First-principles data

## AlHf₂N₃ in Immm, orthorhombic
HISS results
calculated energy gap: 0.0 eV

## half-Heusler GePtTi
B1WC results
calculated energy gap: 1.8 eV

## Al₂BN₃ in Cc, monoclinic
HSE06 results
calculated energy gap: 4.2 eV

## Ga₄S₃Te in P3m1, trigonal, -2.25% biaxial strain in the (0001) plane
LDA results
remark: doubtful: the gap is so narrow that the bands may be crossed or inverted
calculated energy gap: 0.0 eV

## CdSiP2 in I-42d, +2% biaxial strain in the (100) plane
r2SCAN0 results
calculated energy gap: 2.9 eV
expt.: unstrained CdSiP2 (I-42d): band gap = 2.2 eV

## AgGaTi₆ in P6̄m2, hexagonal
PBEsol results
calculated energy gap: 0.0 eV

## magnesium metaphosphate in P3̄1m, trigonal
HSE06 results
calculated energy gap: 8.3 eV

## NNbO₂Sr in P4mm, tetragonal
PBEsol+DMFT results
calculated energy gap: 2.4 eV
expt.: NNbO2Sr (perovskite, I4/mcm): band gap = 1.8 eV (powder, UV-vis diffuse reflectance spectroscopy)

## zinc aluminate spinel, -1% biaxial strain in the (110) plane
SCAN0 results
calculated energy gap: 7.2 eV

## pseudobrookite-type aluminium titanate, +1.2% uniaxial strain along [010]
r2SCAN+D3(BJ)-ATM results
calculated energy gap: 3.5 eV

## Al₄AsSb₃ in P3m1, trigonal, -1.5% uniaxial strain along [0001]
HSE06 results
calculated energy gap: 0.9 eV

## In3GaS6 in R3
PBEsol results
calculated energy gap: 0.4 eV